Computed values

In experiments on Al2O3 (R-3c), the band gap is 8.8 eV (α, 300 K).
Q: What does MS2 give for sapphire (aluminum oxide)?
A: The calculated lowest direct bandgap is 6.746 eV.

Task: estimate the MACE-MPA-0 (machine-learned potential) result for AuInO2 (space group R-3m).
Answer: lowest ω_opt(Γ) (< 0 if imaginary) 84.86 cm^-1

Q: What does PET-OMat-S (machine-learned potential) give for Ru₈CuAl₇ (space group I4/mmm, No. 139)?
A: The elastic tensor component C44 is 128.9 GPa, the Voigt-Reuss-Hill Poisson ratio ν_VRH is 0.289, the longitudinal sound speed in the polycrystalline material is 6.314 km s⁻¹, the transverse sound velocity v_t of the polycrystalline aggregate is 3.441 km s⁻¹ and the Debye temperature (elastic) is 480.3 K.

Task: estimate the PBEsol result for Ta₅CB₄ (space group R3̄m, No. 166) (at 3 GPa).
Answer: volume per atom 11.6 A^3/atom

Task: estimate the HSE06@PBE result for La₂S₂Te (space group I4/mmm, No. 139).
Answer: calculated bandgap energy 2.02 eV

Task: estimate the PBEsol result for CrTaO4 (space group Pmn21) (no spin).
Answer: unit-cell edge length a 2.969 angstrom, length of lattice vector b 9.502 angstrom, unit-cell parameter c 4.724 angstrom, density ρ 7.399 g/cc and average nearest-neighbor distance ⟨d_NN⟩ 1.890 angstrom

Q: What does PBEsol give for CuPd₅P₂As₂ (space group Fmm2, No. 42) (-2.4% biaxial strain in the (010) plane)?
A: The volume per atom is 17.0 A^3/atom.

Task: estimate the PBE result for SnGeTe2 (space group Pm) (+3% biaxial strain in the (001) plane).
Answer: volume per atom 33.0 A^3/atom

Q: What does PBE give for YMnBi₂ (space group I4/mmm, No. 139) (+1.5% biaxial strain in the (100) plane)?
A: The D(E) averaged from about 0.2 eV below to about 0.2 eV above E_F is 0.516 states/eV per atom, the spin polarization near the Fermi level is -46.84 %, the largest single-site spin moment (m_max) is 3.854 Bohr magnetons, the strain energy per atom is 2.728 meV/atom and the half-trace of the in-plane stress tensor (compression negative) is 1.253 GPa.

Measurements on PtTe2 (P-3m1) find a plasma energy of 3.43 eV (in the basal plane, at 10 K, from infrared reflectivity, on a single crystal).
Q: What does PBE+D3(BJ) give for PtTe2 (space group P-3m1)?
A: The D(E) averaged from about 0.2 eV below to about 0.2 eV above E_F is 0.421 states/eV per atom, the direction-averaged Drude plasma frequency is 4.995 eV, the ω_p (basal plane) is 5.210 eV, the ħω_p,c is 4.534 eV, the ⟨ρλ⟩ (orientational average) is 15.38 10⁻¹⁶ Ω m² and the in-plane ρλ product is 14.67 10⁻¹⁶ Ω m².

Task: estimate the PET-OMat-S (machine-learned potential) result for ZnNiC₂O₆ (space group R3̄, No. 148) (remark: without LO-TO splitting).
Answer: ω_max(Γ) 1394 cm^-1

Q: What does PBE0 give for Bi₂AuCuS₄ (space group Pm, No. 6) (+1.5% biaxial strain in the (001) plane) (remark: doubtful: the step to a band edge, which was taken from another method's bands, may not hold here)?
A: The calculated lowest direct bandgap is 1.488 eV.